{"compound": "AlGaN2", "space_group": "R-3m", "method": "r²SCAN", "average volume per atom [Å³ per atom]": 8.8}
{"compound": "SnZnNa2Se4", "space_group": "I-42m", "method": "HSE", "calculated VBM–CBM gap [eV]": 2.42}
{"compound": "strontium iron tungstate (Sr2FeWO6)", "space_group": "Fm-3m", "system": "non-spin-polarized", "method": "HSE12s", "calculated VBM–CBM gap [eV]": 2.89}
{"compound": "CuGaO2", "space_group": "Pna21", "system": "-2.4% uniaxial strain along [001], other dimensions held", "method": "HSE", "calculated lowest direct bandgap [eV]": 1.301, "median optical transition energy [eV]": 6.886, "experiment": "unstrained CuGaO2 (Pna21): band gap = 1.47 eV (powder, diffuse reflectance absorption edge)"}